First-principles data

According to PET-OMAD-S (machine-learned potential), the (100) GaIrZr4 surface (I422) (16.5 Å thin film) has a surface energy of 1.89 J/m².
At the optPBE-vdW level, W substituting for Hf (site 1 of 2) in MgHf4Se8 (R-3m) (1 in 8) shows a density of states within about 0.4 eV of the Fermi level of 0.362 states/eV per atom.
According to HSE06 hybrid DFT, a (10-10) thin film of Au3Rh2Y3 (thickness ≈ 12 Å, indices referred to the ordered cell, Ru substituted for the outermost Rh) has a work function of 3.46 eV.
According to r2SCAN+SOC, a neutral Hf antisite on the Pd site (HfPd) (site 4 of 4) in SnPd9Hf2 (P4/mmm) (24-atom simulation cell) has a density of states within about 0.4 eV of the Fermi level of 0.335 states/eV per atom.
At the PET-OMAD-S (machine-learned potential) level, Ca substituting for Sc in AlB2-type ScB2 (P6/mmm) (1 in 8) shows a substitution energy of 2.78 eV.
At the DFT (PBEsol) level, Mg on the Ag site (MgAg) in Ag2GeSTe2 (Cm) (1/12 substitution) shows a substitution energy of -1.54 eV.
At the r2SCAN meta-GGA level, Al on the Ga site (AlGa) (site 3 of 4) in Ga6PAs5 (Pmm2) (1/12 substitution) shows a calculated widest gap near the Fermi level of 1.254 eV and a calculated gap between filled and empty levels of 1.254 eV.
According to HSE06 hybrid DFT, Sn6GeO8 (P63mc) has a lattice constant a of 7.472 Å and a lattice constant c of 12.10 Å.
According to r2SCAN meta-GGA, Mn on the Ru site (MnRu) (next to 4 Al, 1 Pt, 5 Ru and 4 Ti) in Al3Pt2Ru2Ti (P4mm) (1/8 substitution) has a lattice constant a of 3.084 Å, a lattice constant c of 11.79 Å, a mean distance from the doped site to its 14 nearest neighbours of 2.783 Å and a change in volume per atom of -0.636 %.
At the HSE06 hybrid DFT level, the (110) surface of lautite (CuAsS) (Pnma) (7.1 Å film) (remark: doubtful) shows a calculated smallest direct gap of 0.375 eV.
According to r2SCAN+D3(BJ)-ATM, Lu on the Y site (LuY) (next to 3 S and 3 Se) in Y8CSe3S4 (R-3m) (1/16 substitution) has a density of states within about 0.4 eV of the Fermi level of 0.329 states/eV per atom.
According to r2SCAN meta-GGA, Ga2AlFe6B6 (C2/m) has a mean distance from Al to its 2 nearest neighbours of 2.244 Å and a mean distance from Ga to its 2 nearest neighbours of 2.257 Å.
At the vdW-DF2 level, the (001) ZrMnSrN3 surface (P21/m) (14.6 Å thin film) (remark: doubtful: it includes the strain energy of another functional's geometry) shows a surface energy of 1.32 J/m².
At the HISS level, the (100) ZnZr2N surface (Cmcm) (4.9 Å thin film) shows a density of states within about 0.2 eV of the Fermi level of 0.746 states/eV per atom.
According to DFT (PBEsol), a neutral Zn antisite on the Ni site (ZnNi) in ZnNiCaSr (R3m) (28-atom simulation cell) has a density of states within about 0.4 eV of the Fermi level of 0.698 states/eV per atom.
At the HSE06 hybrid DFT level, the (110) InMgSrBa surface (F-43m) (11.7 Å thin film) shows a calculated band gap of 0.00 eV.
According to HSE06 hybrid DFT, the (100) Cu2GeSSe2 surface (Cmc21) (5.8 Å thin film) has a calculated band gap of 1.87 eV.
At the r2SCAN meta-GGA level, HgSbP (P3m1) (remark: doubtful: it relaxed to a cell whose proportions differ from the given one's by over 8%) shows a lowest optical phonon at the zone centre (negative if imaginary) of 45.95 cm⁻¹.
At the HSE06 hybrid DFT level, the (311) surface of Ta (Im-3m) (3.5 Å film) shows a calculated band gap of 0.00 eV. Experimentally, bulk Ta (Im-3m) has a band gap of 0 eV (a metal, no gap).
According to r2SCAN+D3(BJ), a two-dimensional crystal of Bi2ZnF12 (P-1) (2 ML) has a mean distance to the nearest neighbour of 1.989 Å, a height between the outermost atoms of 15.98 Å and a mean spacing of the layers of 8.333 Å.
At the r2SCAN meta-GGA level, Zn2Au3Cu3Y8 (I4/mmm) shows a density of states within about 0.4 eV of the Fermi level of 0.610 states/eV per atom and an energy of mixing from Y4Au3Zn and Y4Cu3Zn in the P4/mmm structure of -0.675 meV/atom.
According to PBEsol+SOC, VH4O2ICl (Cm) (remark: not the ground state; doubtful: the cell and its end members may not have kept one structure) has an energy of mixing from VH4O2Cl2 and VH4O2I2 in the C2/m structure of 21.19 meV/atom.
At the rSCAN level, Pb on the Na site (PbNa) (site 1 of 2) in YAcNa2Se4 (P2/m) (1/8 substitution) (remark: doubtful: it includes the strain energy of another functional's geometry) shows a substitution energy of 2.65 eV.
According to PET-OMat-S (machine-learned potential), S on the Se site (SSe) (site 2 of 4) in 6R-TaSe2 (1/16 substitution) (remark: doubtful: it includes the strain energy of another functional's geometry) has a substitution energy of -0.31 eV.
According to GAM, a neutral Nb antisite on the W site (NbW) in WNb2TaP4 (Pmm2) (32-atom supercell, referenced to the pure elements) (remark: doubtful: it includes the strain energy of another functional's geometry) has a defect formation energy of -1.30 eV.
According to DFT (PBEsol), HfFeIr2CoNiGa2 (I212121) has a density of states within about 0.4 eV of the Fermi level of 0.582 states/eV per atom, a spin polarisation near the Fermi level of -43.18 %, a largest spin moment on one atom of 2.574 μB and an energy of mixing from HfFeIr2Co2Ga2 and HfFeIr2Ni2Ga2 in the P-4m2 structure of -3.607 meV/atom.
According to rev-vdW-DF2, the (11-20) ZnPd2Mg6 surface (P-3m1) (9.2 Å thin film) (remark: doubtful: it includes the strain energy of another functional's geometry) has a surface energy of 0.88 J/m².
At the vdW-DF2 level, the (110) PtCaAs surface (Pmc21) (3.9 Å thin film) shows an electron affinity of 2.18 eV.
According to MS-PBEl, the (10-10) IrRu2Sc3 surface (P-3m1) (3.9 Å thin film) (remark: doubtful: it includes the strain energy of another functional's geometry) has a surface energy of 1.98 J/m².
According to r2SCAN meta-GGA, a neutral Hg-on-Te antisite (next to 3 Cd and 1 Hg) in CdHgSeTe (P3m1) (32-atom cell, from the pure elements) has a defect formation energy of 2.16 eV.
According to r2SCAN-L, Ni6TiSiGe3 (P-6m2) (remark: doubtful: it includes the strain energy of another functional's geometry) has an energy of formation of -0.37 eV per atom.
At the DFT-LDA level, a neutral Pb antisite on the Se site (PbSe) (site 2 of 2) in Pb4SSe3 (Imm2) (32-atom simulation cell) (remark: doubtful) shows a net spin moment of the cell of 0.050 μB.